DFT results

| Formula | Symmetry | System | Method | Remark | Result | measured |
|---|---|---|---|---|---|---|
| Hf4S4Se3Te | P3m1 | O substituting for S (site 1 of 4), 1 in 12 | r2SCAN+D3(BJ) | - | lattice constant a 3.691 Å; lattice constant c 24.53 Å; mean distance from the doped site to its 3 nearest neighbours 2.113 Å; change in volume per atom -1.099 % | - |
| Mg2GeO4 (magnesium orthogermanate) | Fddd | - | r2SCAN | - | volume 11.1 Å³ per atom | Mg2GeO4 (Fd-3m): volume = 10.01 Å³/atom (diffraction) |
| Cs2NbCl4Br2 | I4/mmm | - | r2SCAN | - | density 3.748 g/cm³; mean distance to the nearest neighbour 2.745 Å; lattice constant a 7.501 Å; lattice constant c 10.40 Å; mean distance from Cs to its 12 nearest neighbours 3.731 Å | - |
| Hf2NbSe2Te4 | P3m1 | V_Te⁰ (site 4 of 4), 36-atom supercell, elemental reference states | r2SCAN+D3(BJ)+SOC | doubtful: it includes the strain energy of another functional's geometry | formation energy 3.27 eV | - |
| Au4Ag7 | P-6m2 | neutral Au vacancy (10-fold site), 33-atom cell, Au-rich | r2SCAN+SOC | doubtful: it includes the strain energy of another functional's geometry | formation energy 0.88 eV | - |
| CoNi2CuAl4 | P4mm | neutral Al-on-Co antisite, 32-atom cell | PBEsol | - | mean outward shift of the defect site's first shell of neighbours 0.113 Å; largest shift of a host atom 0.126 Å | - |
| Na3ScBr6 | P-31c | (0001) surface plane, 12.9 Å slab | PBEsol | - | mean distance to the nearest neighbour 2.734 Å; distance between the film's outermost nuclei 9.866 Å; shortest distance between two atoms 2.562 Å | - |
| Nb6Ta5Ti | Immm | - | r2SCAN | - | formation energy 0.02 eV per atom | - |
| TiNiCuZn | F-43m | Zr_Ti, substituted fraction x = 1/8 | HSE06 | - | density of states within about 0.4 eV of the Fermi level 0.560 states/eV per atom | - |
| Zr2Te | C2/m | (100) surface, 7.6 Å film | r2SCAN | - | mean distance to the nearest neighbour 2.942 Å; distance between the film's outermost nuclei 5.370 Å; shortest distance between two atoms 2.904 Å | - |
| Co2PtNiAl2 | P4mm | (110) surface plane, 5.9 Å slab | r2SCAN | - | mean distance to the nearest neighbour 2.443 Å; distance between the film's outermost nuclei 4.219 Å; shortest distance between two atoms 2.369 Å | - |
| HgZnSe2 | P-4m2 | Br_Se, substituted fraction x = 1/16 | r2SCAN+D4 | doubtful: it includes the strain energy of another functional's geometry | substitution energy 0.41 eV | - |
| Ba2Al3 | P-1 | Hg_Al (site 1 of 2), substituted fraction x = 1/18 | r2SCAN+SOC | - | density of states within about 0.4 eV of the Fermi level 0.548 states/eV per atom | - |
| RbTlIn2I3Cl | Pm | - | mBEEF | - | formation energy -1.02 eV per atom | - |
| ScSbSe3 | R3m | - | rev-vdW-DF2 | - | bulk modulus 37 GPa | - |
| Cd2HgTe3 | - | (100) film, about 14 Å thick ({11-20} on the underlying hexagonal axes), with Se for the outermost Te | HLE16 | - | ionization energy 6.84 eV | - |
| LaHBr2 | P63/mmc | two-dimensional structure, 2-layer stack | rev-vdW-DF2 | - | ionization energy 7.23 eV | - |
| Ga2Al3BN6 | R3 | Fe_Ga (site 2 of 2), substituted fraction x = 1/8 | TASK | - | net spin moment of the cell 5.001 μB; largest spin moment on one atom 3.996 μB | - |
| InAl4AsSb4 | R3m | - | SevenNet-l3i5 (machine-learned potential) | - | lowest optical phonon at the zone centre (negative if imaginary) 27.26 cm⁻¹ | - |
| Ag4CdGe2S7 | Cc | Sn_Ge (site 2 of 2), substituted fraction x = 1/4 | r2SCAN+SOC | doubtful: it includes the strain energy of another functional's geometry | substitution energy -0.11 eV | - |
| InAuAs2 | C2/m | (010) surface, 3.7 Å film | r2SCAN | - | mean distance to the nearest neighbour 2.590 Å; distance between the film's outermost nuclei 2.747 Å; shortest distance between two atoms 2.499 Å | - |
| Zr4Zn2In5 | P2/m | - | PET-OMat-S (machine-learned potential) | - | volume 21.3 Å³ per atom | - |
| VAu5 | P2/m | - | PBEsol | - | volume 16.6 Å³ per atom | - |
| Nb3N | Pnma | Ti_Nb (14-fold site), substituted fraction x = 1/24 | r2SCAN | - | density of states within about 0.4 eV of the Fermi level 0.509 states/eV per atom | - |
| Cs2BaCd2Se4 | C2/m | S_Se (3-fold site), substituted fraction x = 1/12 | r2SCAN+D4 | doubtful: it includes the strain energy of another functional's geometry | substitution energy -0.07 eV | - |
| Pt8Ag | P-31m | - | r2SCAN+rVV10 | - | density of states within about 0.2 eV of the Fermi level 1.381 states/eV per atom | - |
| TiMo | Pmmn | (001) surface plane, 8.9 Å slab | HSE06 | - | computed band gap 0.00 eV | - |
| In3Se | R-3m | (11-20) surface plane, 9.8 Å slab | HSE06 | - | density of states within about 0.2 eV of the Fermi level 0.363 states/eV per atom | - |
| HfGeO4 | I41/amd | - | optB86b-vdW | - | computed smallest direct gap 4.419 eV | - |
| SnTiO3 | P-1 | Bi substituting for Sn, 1 in 6 | HSE06 | - | computed widest gap near the Fermi level 1.556 eV; computed gap between filled and empty levels 1.472 eV; net spin moment of the cell 1 μB; largest spin moment on one atom 0.687 μB | undoped SnTiO3 (R-3): band gap = 1.82 eV (powder, diffuse reflectance) |
| MgY2HfO6 | R3 | P_O (site 1 of 2), substituted fraction x = 1/24 | r2SCAN+D3(BJ) | - | substitution energy 8.06 eV | - |
| MgNi2H3 | Cmce | (110) surface plane, 9.9 Å slab | PBEsol | - | work function 4.10 eV | - |